Formula & Symmetry & Case & observed & Theory & Result \\
\hline
NbSnSe2Te2 & - & 2D slab, +2.4% biaxial strain in its plane & - & SevenNet-l3i5 (machine-learned potential) & energy relative to the unstrained cell 6.519 meV/atom; mean in-plane stress, positive in tension 0.915 N/m \\
Ge2Si5C5 & P3m1 & - & - & rev-vdW-DF2 & volume 12.6 Å³/atom \\
ZrNiSi2 & No. 31 & -1.5% biaxial strain in the (010) plane & - & PBEsol & longest distance from Ni to its first shell of neighbours 2.591 Å; strain normal to the (010) plane 1.667 % \\
ordered Mo0.5W0.5S2 & - & 2D slab, +6% biaxial strain in its plane & - & r2SCAN & electron affinity 5.12 eV \\
MnFeCo6 & No. 123 & - & - & MEAM (force field) & elastic constant C44 101.0 GPa; Poisson's ratio (Hill average) 0.331; longitudinal speed of sound in a polycrystal 5.944 km/s; transverse speed of sound in a polycrystal 2.990 km/s; elastic Debye temperature 445.6 K \\
Rb2CaHfSe4 & No. 12 & - & - & PBEsol & lattice constant a 15.78 Å; lattice constant b 4.042 Å; lattice constant c 7.214 Å; density 5.169 g/cm³; mean distance to the nearest neighbour 2.873 Å; β of the conventional cell 99.93 ° \\
NdOCl (neodymium oxychloride) & No. 67 & - & - & PBEsol & lattice constant a 5.576 Å; lattice constant b 5.605 Å; lattice constant c 6.756 Å; density 6.155 g/cm³; mean distance to the nearest neighbour 2.562 Å \\
ordered InSe0.5S0.5 & No. 187 & - & - & PBE+D3 & hole mass (harmonic mean over directions) 0.171 m_e; shear modulus (Hill average) 15.02 GPa; Young's modulus (Hill average) 38.59 GPa; elastic constant C11 66.87 GPa; elastic constant C12 22.55 GPa \\
Ti3IrSi4 & No. 6 & +1% biaxial strain in the (001) plane & - & LAK & density of states within about 0.2 eV of the Fermi level 0.456 states/eV per atom \\
β′-NbRu & - & - & volume 15.88 Å³/atom (diffraction) & PBE & volume 16.1 Å³/atom \\
FeNi3Si2 & No. 164 & - & - & WC & density of states within about 0.2 eV of the Fermi level 0.581 states/eV per atom; spin polarisation near the Fermi level -8.49 %; largest spin moment on one atom 0.985 μB \\
Nb2WMo & Pmm2 & at 12 GPa & - & WC & volume 15.8 Å³/atom \\
CaZrPt4 & No. 216 & on the lattice of BaZrPt4 & - & PBE & density of states within about 0.2 eV of the Fermi level 0.588 states/eV per atom \\
Mg3S2Te & No. 156 & - & - & LDA & hole mass (harmonic mean over directions) 0.430 m_e \\
ordered Hf0.25Zr0.75N & No. 65 & +0.8% biaxial strain in the (010) plane & - & PET-OMat-S (machine-learned potential) & energy relative to the unstrained cell 2.518 meV/atom; mean in-plane stress, positive in tension 4.131 GPa \\
CaMgCl4 & No. 12 & +2% uniaxial strain along [010], other dimensions held & - & PET-OMAD-S+D3(BJ) (machine-learned potential) & energy relative to the unstrained cell 1.689 meV/atom; uniaxial stress, positive in tension 1.133 GPa \\
Co3NiSi8 & No. 221 & at 16 GPa & - & r2SCAN & density of states within about 0.4 eV of the Fermi level 0.259 states/eV per atom \\
ordered Al0.2Sc0.8N & No. 87 & - & - & PBEsol & bulk modulus 217 GPa \\
Ti2HfCN2 & No. 44 & - & - & PET-OMAD-S (machine-learned potential) & energy of formation -1.65 eV/atom \\
Ti3Al3C5 & P63/mmc & - & - & r²SCAN+SOC & energy of formation -0.65 eV/atom \\
HfSiSe (hafnium silicon selenide) & No. 129 & on the lattice of HfSiTe & - & PBE+D3(BJ) & mean distance to the nearest neighbour 2.731 Å; mean distance from the Se site to its 4 nearest neighbours 2.810 Å \\
PtTe2 & - & sheet, +0.75% uniaxial strain along a shortest lattice vector & - & PBE+SOC & calculated smallest direct gap 0.827 eV \\
CsYCdSe3 & No. 63 & - & volume 30.91 Å³/atom (153 K, diffraction) & PET-OMAD-S (machine-learned potential) & volume 30.5 Å³/atom \\
ordered AlAs0.5Sb0.5 & No. 160 & - & - & PET-OMAD-S (machine-learned potential) & shear modulus (Hill average) 31.27 GPa; Young's modulus (Hill average) 79.23 GPa; elastic constant C11 102.3 GPa; elastic constant C12 33.63 GPa; elastic constant C13 31.58 GPa; elastic constant C33 112.2 GPa \\